Calculated properties

β-germanium nitride, ε_biax = -2% in the (10-10) plane by M05-2X -> calculated smallest direct gap 7.284 eV
monoclinic MgCu2SiTe3Se (Cm) by r2SCAN -> calculated smallest direct gap 1.053 eV
tetragonal Zn4SSe3 (I-42m), uniaxially strained by -1% along [001] by HSE06 -> calculated smallest direct gap 2.594 eV
monoclinic sodium lithium tantalum oxide (NaLi2Ta3O6) (Cm) by r2SCAN -> calculated smallest direct gap 2.192 eV
shcherbinaite (vanadium(V) oxide), +4.5% [010] uniaxial strain, lateral dimensions fixed by HSE06 (remark: doubtful: it relaxed to a cell whose proportions differ from the given one's by over 8%) -> calculated smallest direct gap 3.995 eV, energy relative to the unstrained cell 14.72 meV/atom, uniaxial stress, positive in tension 7.461 GPa; vs lab value: unstrained V2O5 (Pmmn): smallest direct gap = 2.3 eV (powder, diffuse reflectance)
rhombohedral barium fluorosilicate (BaSiF6) (R-3) by DD-RSH-CAM -> calculated smallest direct gap 14.69 eV
trigonal HgZnSSe (P3m1), ε_biax = +3% in the (0001) plane by ωB97X -> calculated smallest direct gap 5.008 eV
double perovskite Ba2YSbO6 by HSE06 -> calculated smallest direct gap 5.833 eV
tetragonal zirconium silicate (ZrSiO4) (I41/amd), ε_biax = +2% in the (110) plane, all other strains zero by TPSSh -> calculated smallest direct gap 5.844 eV
cubic cesium potassium antimonide, ε_biax = -3% in the (001) plane, all other strains zero by HSE06 -> calculated smallest direct gap 1.853 eV; vs lab value: unstrained CsK2Sb (Fm-3m): band gap = 1.0 eV
rhombohedral GeSb2S2Te2 (R3m) by HSE06 -> calculated smallest direct gap 0.149 eV
orthorhombic InGaNAs (Pmn21) by r2SCAN+SOC (remark: doubtful: the gap is so narrow that the bands may be crossed or inverted) -> calculated smallest direct gap 0.069 eV
GaAl4N2P3 (I-4m2), +1.6% biaxial strain in the (001) plane by WC (remark: doubtful: the gap is so narrow that the bands may be crossed or inverted) -> calculated smallest direct gap 0.024 eV
monoclinic copper bismuth rhenium oxide (CuBi2ReO6) (C2/m) by HISS -> calculated smallest direct gap 2.591 eV
monoclinic Al2PAs (P21/m), in the Ga2PAs lattice by MS2 -> calculated smallest direct gap 0.762 eV
rhombohedral HgCd4STe4 (R3m) by PBEsol+D3 (remark: doubtful: the gap is so narrow that the bands may be crossed or inverted) -> calculated smallest direct gap 0.020 eV